Ta4AlC3 [P63/mmc]
functional: RPBE
remark: without LO-TO splitting
highest zone-center phonon: 660 cm-1
experiment: highest zone-centre phonon 685 cm⁻¹ (α, highest Raman-active mode, E1g, Raman spectroscopy)

Ba2CuTeO6 [C2/m]
functional: SCAN
formation energy: -2.0 eV/atom

B1 PbSe
functional: revTPSS
isotropic shear modulus: 27.7 GPa
isotropic Young's modulus: 70.4 GPa
isotropic Poisson's ratio: 0.270
elastic constant C11: 132 GPa
elastic constant C12: 10.8 GPa
elastic constant C13: 10.8 GPa
experiment: shear modulus 25.4 GPa, Young's modulus 64.8 GPa, Poisson's ratio 0.29 (300 K, from measured sound speeds, ultrasonic pulse-echo), C11 123.7 GPa (rock salt, 298 K), C12 19.3 GPa (300 K)

AlRe₂ [#139]
functional: hybrid DFT (HSE06)
volume: 14 Å³/atom

half-Heusler ZrNiSn [F-43m]
functional: DFT (PBEsol)
lattice constant a: 6.071 Å
experiment: a = 6.11 Å (half-Heusler, MgAgAs type)

orthorhombic Ba₂O₄Si
functional: PBE0
calculated least direct gap: 7.17 eV

wurtzite AlN [P63mc]
functional: vdW-DF2
lattice constant a: 3.153 Å
lattice constant c: 5.081 Å
experiment: a = 3.11, c = 4.98 Å (wurtzite, 298 K, ultrafine powder, X-ray diffraction)

GaSb
functional: PET-MAD, harmonic, on a structure that the potential relaxed and DFT didn't
TO phonon at Γ: 221 cm⁻¹
experiment: zone-centre TO phonon 225 cm⁻¹ (infrared absorption maximum)